β-quartz silicon dioxide, -0.8% biaxial strain in the (0001) plane | r²SCAN (remark: doubtful) | directional harmonic mean hole mass ⟨1/m_h*⟩⁻¹: 2.900 m0
Sc2GaAlN4 [P4mm, #99] | GGA-PBEsol | cell volume per atom: 10 Å³ per atom
NbSi7C8 [P3m1] | GGA-PBEsol | cell volume per atom: 11 Å³ per atom
Cd2SSe [Cm, #8], Cm order with 44% unlike pairs | WC | cell volume per atom: 27 Å³ per atom
GeSi9C2 [P3m1] | PET-MAD-S 1.6 (machine-learned potential) | cell volume per atom: 17 Å³ per atom
SiGe [Imm2, #44], -1.5% biaxial strain in the (001) plane, other dimensions held | GGA-PBE | calculated bandgap energy: 0.0 eV [observed: Si0.5Ge0.5 (alloy, amorphous): optical gap 1.45 eV (film, hydrogenated a-Si,Ge:H, about 50 at.% Ge, glow discharge, Tauc plot)]
tantalum mononitride (TaN) [P63mc, #186] | GGA-PBEsol | frequency of the lowest Γ-point optical mode (negative values denote imaginary frequencies): 79.39 cm⁻¹
ZrSnSe2Te2, sheet, -3% biaxial strain in its plane | MACE-MPA-0 (machine-learned potential) | E(ε) − E(0): 16.14 meV atom⁻¹ | average in-plane stress (tensile positive): -1.939 N/m
V3Se4 [C2/m, #12], -1% biaxial strain in the (001) plane | GGA-PBEsol | cell volume per atom: 17 Å³ per atom [observed: unstrained V3Se4 (C2/m): volume 18.24 Å³/atom (diffraction)]
boron nitride (BN), 2D sheet | HSE | ionization potential: 6.6 eV
cubic CaTiO3 [Pm-3m] | PET-MAD-S 1.6 (machine-learned potential) | isotropic shear modulus μ (Hill approximation): 113.8 GPa | modulus of elasticity (Hill average): 284.2 GPa | elastic stiffness constant C11: 363.1 GPa | elastic stiffness constant C12: 101.4 GPa | elastic stiffness constant C44: 103.7 GPa | ν (Hill average): 0.249 [observed: CaTiO3 (perovskite, Pnma): shear modulus 104 GPa (isotropic aggregate value), Poisson's ratio 0.25]
RuBC [P-6m2, #187] | GGA-PBEsol | net magnetization: 0.2 μ_B/atom
ZrSnS4, 2D sheet | r²SCAN | ionization potential: 6.9 eV
AgAu6Sn5 [P3m1, #156] | LDA | electronic density of states near the Fermi level (within about 0.4 eV): 0.397 states/eV per atom
Na2HgGeO4 [Pmm2], at 1.5 GPa | GGA-PBE | cell volume per atom: 12 Å³ per atom
SrHfO3 [R3m] | GGA-PBEsol | cell volume per atom: 14 Å³ per atom